compound  space group  case  method  remark  result  expt.
MoN2Nb  P-6m2, hexagonal  -  PW91  doubtful: it includes the strain energy of another functional's geometry  ΔHf -0.64 eV per atom  -
MoSiSn  P3212, trigonal  -3% biaxial strain in the (0001) plane  DFT-PBEsol  without LO-TO splitting  ω_max(Γ) 346 cm-1  -
ordered Si0.5Ge0.2Sn0.3  R3m, rhombohedral  at 6 GPa  PET-OMat-S (machine-learned potential)  -  atomic volume 23.1 Å³/atom  -
CoNiO6Ti2  R3, rhombohedral  +2.4% uniaxial strain along [0001]  DFT-r2SCAN  not the ground state  ⟨ε⊥⟩ -0.560 %  -
BaMn2O6Sn  P4/mmm, tetragonal  at 6 GPa  DFT-PBEsol  -  atomic volume 10.9 Å³/atom  -
CNNbTa  P3m1, trigonal  -1.2% biaxial strain in the (0001) plane  DFT-PBEsol  -  atomic volume 10.5 Å³/atom  -
AlSn2  I4/mmm, tetragonal  -  PBE+D3  -  average DOS within approximately ±0.2 eV of the Fermi level 0.573 states/eV per atom  -
calcium peroxide  I4/mmm, tetragonal  -  HSE06@PBE  -  theoretical energy gap 5.20 eV  -
CaMoO3  Cmcm  -  MACE-MPA-0 (machine-learned potential)  doubtful: it relaxed to a cell whose proportions differ from the given one's by over 8%  atomic volume 12.4 Å³/atom  CaMoO3 (Pnma): volume = 11.84 Å³/atom (diffraction)
HfSi8Ti2Zr  Amm2, orthorhombic  +2% biaxial strain in the (001) plane, other dimensions held  PET-OMat-S (machine-learned potential)  -  strain energy Es 12.38 meV atom⁻¹; average in-plane normal stress (+ tensile, − compressive) 6.131 GPa  -
CdMgO4Zn2  P3m1, trigonal  -  DFT-PBEsol  -  ΔHf -1.77 eV per atom  -
Se3TeVW  P3m1, trigonal  -  rev-vdW-DF2  -  mass density 7.715 g/cm3; nearest-neighbor distance averaged over all atoms 2.553 Å; lattice constant a 3.371 Å; lattice parameter c 26.21 Å; average of the 6 shortest interatomic distances from the V site 2.544 Å  -
Si4TaW  Pmma, orthorhombic  -  DFT-PBE  doubtful: it includes the strain energy of another functional's geometry  ΔHf -0.11 eV per atom  -
AsI2PbY  P-6m2, hexagonal  on the lattice of YPbPI2  optB88-vdW  -  theoretical direct gap Eg,dir 0.848 eV  -
fluorite-type cobalt disilicide  -  +4.5% shear strain between [001] and [110]  DFT-PBE  without LO-TO splitting  ω_max(Γ) 342 cm-1  -
TaWMo2S8  Pmm2  -  PBE+D3(BJ)  -  maximum distance from S to its first-shell neighbors 2.441 Å  -
hexagonal cadmium telluride  -  -  BLYP  -  elastic tensor component C33 59.17 GPa; elastic tensor component C44 10.88 GPa; Poisson's ratio (Hill) 0.327; aggregate compressional wave velocity VP 3.069 km/s; shear sound speed (polycrystalline) 1.557 km/s; Debye temperature (elastic) 153.4 K  CdTe (F-43m): Debye temperature = 158 K; CdTe (zincblende, F-43m): Poisson's ratio = 0.41, longitudinal speed of sound = 3.4 km/s (300 K), transverse speed of sound = 1.7 km/s (300 K)
Cu2LiLu  Fm-3m, cubic  -  vdW-DF-cx  -  average DOS within approximately ±0.2 eV of the Fermi level 0.673 states/eV per atom; mean Fermi speed 5.435 10⁵ m/s; polycrystalline shear modulus in the Voigt-Reuss-Hill approximation 13.35 GPa; modulus of elasticity (Hill average) 37.88 GPa; elastic tensor component C11 91.97 GPa; elastic tensor component C12 70.52 GPa  -
BaIn2Ni4Si4  I-42m, tetragonal  -  DFT-PBE  -  theoretical E_CBM − E_VBM over the mesh k-points only (may exceed the true Eg, taken as 0 if below 0.1 eV) 0.00 eV  -
GeSSe  -  atomically thin sheet, -3% biaxial strain in its plane  DFT (LDA)  doubtful  workfunction 5.51 eV  -
Fe2O14P4Sr  P-1, triclinic  -1.5% biaxial strain in the (001) plane  DFT-PBEsol  not the ground state  maximum distance from Fe to its first-shell neighbors 2.106 Å; lattice strain Δd/d0 of the (001) planes 1.355 %  -
2H-tungsten diselenide  -  -1.2% biaxial strain in the (0001) plane  optB88-vdW  -  strain energy Es 4.249 meV atom⁻¹; average in-plane normal stress (+ tensile, − compressive) -2.683 GPa  -
CaF2  Fm-3m  -  DFT-PBEsol  -  directional harmonic mean hole mass ⟨1/mh*⟩⁻¹ 1.899 m₀  -
B2 ScAg  Pm-3m  -  DFT-PBE  -  lattice constant a 3.436 Å; mass density 6.256 g/cm3; nearest-neighbor distance averaged over all atoms 2.976 Å  a = 3.412 Å (CsCl type, 298 K)
AgFe6Ni  P-6m2, hexagonal  -  revTPSS  doubtful: it includes the strain energy of another functional's geometry  ΔHf 0.31 eV per atom  -
B3Ga4P7  Cm, monoclinic  +1.5% uniaxial strain along [001]  DFT-PBEsol  -  directional harmonic mean hole mass ⟨1/mh*⟩⁻¹ 0.268 m₀  -
CuGaCl4  P2/m  on the lattice of CuGaBr4  r2SCAN+D3(BJ)  -  nearest-neighbor distance averaged over all atoms 2.409 Å; average of the 3 shortest interatomic distances from the Cl site 2.508 Å  -
BiSbTe3  R3m, rhombohedral  -0.75% biaxial strain in the (0001) plane  PBE+D3(BJ)  -  lattice strain Δd/d0 of the (0001) planes 0.825 %  -
Hf2VN3  P2/m  -2.4% biaxial strain in the (001) plane  DFT-PBEsol  -  atomic volume 10.3 Å³/atom  -
KO8VW2  Imma, orthorhombic  -  PBE+U  -  net magnetic moment μ 0.00 μ_B/atom  -
MoS4Sn  -  atomically thin sheet  DFT-PBE  -  theoretical energy gap 0.00 eV  -
AlN  Fm-3m  -0.8% biaxial strain in the (111) plane  DFT-HSE06  -  theoretical energy gap 6.30 eV  unstrained AlN (hexagonal, P63mc): band gap = 5.9 eV (293 K)